## Bi3YO6 (R-3, No. 148)
HSE06 results
calculated band gap: 3.5 eV

## perovskite lanthanum tungsten nitride
evGW0 results
calculated band gap: 2.1 eV
experimental value: band gap = 1.2 eV (powder)

## Ta3SmO9 (Pmc2_1, No. 26)
HSE06 results
remark: 4f levels left out
calculated band gap: 4.4 eV

## KNa3GeNb2TeO12 (C2/m)
r²SCAN results
calculated band gap: 3.2 eV

## Mn16ZnSr7F48 (P31m, No. 157)
r²SCAN results
calculated band gap: 2.3 eV

## Cu16Hg8ThSi7Te32 (P-42m)
HSEsol results
calculated band gap: 0.8 eV

## CuPb4Cs3F12 (P2/m, No. 10)
PBE0 results
calculated band gap: 4.9 eV

## La2NdCuAl2O9 (C2/c)
HSE06 results
remark: 4f levels left out
calculated band gap: 2.2 eV

## ordered CaTe0.5Se0.5 (Pmmn, No. 59)
HSE06 results
calculated band gap: 2.3 eV

## Pt4Br7F9 (P1, No. 1)
rev-vdW-DF2 results
calculated band gap: 1.2 eV

## LiAl7As6S2 (P-4m2)
G0W0 with spin-orbit coupling results
calculated band gap: 2.6 eV

## Sn15AuCsTe15 (P1, No. 1)
HSE06 results
calculated band gap: 0.3 eV

## CaTh2N3F (R-3m)
r2SCAN+rVV10 results
calculated band gap: 1.6 eV

## zinc tin phosphide (Cm, No. 8)
HSE06 results
calculated band gap: 1.2 eV
experimental value: ZnSnP2 (I-42d): band gap = 1.45 eV (298 K)

## Sn5O6 (P21/c)
r²SCAN results
calculated band gap: 2.1 eV

## TaTe2 (R3m)
r2SCAN+rVV10 results
remark: without spin-orbit coupling
calculated band gap: 0.1 eV
experimental value: TaTe2 (C2/m): band gap = 0 eV (metallic, no gap)

## Mo3InS3 (P6_3/m, No. 176)
HSE06 results
calculated band gap: 0.0 eV

## Sc8CaSiS10 (P-1, No. 2)
r²SCAN results
calculated band gap: 0.0 eV

## ZnCu2SiO4 (Pc, No. 7)
r2SCANh results
calculated band gap: 1.3 eV

## SiB6CP6 (R3m)
TASK results
calculated band gap: 1.1 eV

## TaSr3F11 (P2_1/c, No. 14)
HSE06 results
calculated band gap: 7.1 eV

## BeZnO2 (Pna2_1, No. 33)
an optimally tuned hybrid with spin-orbit coupling results
calculated band gap: 6.0 eV

## SnZn8Mg3Te12 (P1, No. 1)
G0W0 with spin-orbit coupling results
calculated band gap: 1.6 eV

## Pb21CoV7O56P6 (R3, No. 146)
r2SCAN+rVV10 results
calculated band gap: 1.4 eV

## germanium(IV) sulfide (P-3c1, No. 165)
r2SCAN+D4 results
calculated band gap: 1.0 eV
experimental value: GeS2 (phase not stated): band gap = 3.4 eV

## ordered Hf0.75Zr0.25C (Pm-3m, No. 221)
r²SCAN results
calculated band gap: 0.0 eV

## CdIn2GeP4 (Pmn21)
HSE06 results
calculated band gap: 1.6 eV

## HgRa3Na2As2S2 (P-3m1, No. 164)
HSE06 results
calculated band gap: 1.6 eV

## Ni23Ta8 (P-4m2, No. 115), without spin polarization
r²SCAN results
calculated band gap: 0.0 eV

## CuZn2ScS4 (I-42m)
HSE06 results
calculated band gap: 2.9 eV

## Cs7Zn12InSe16 (P1)
r2SCAN+rVV10 results
calculated band gap: 2.9 eV

## Al2HgS4 (P-42c, No. 112)
HSE06 results
calculated band gap: 2.8 eV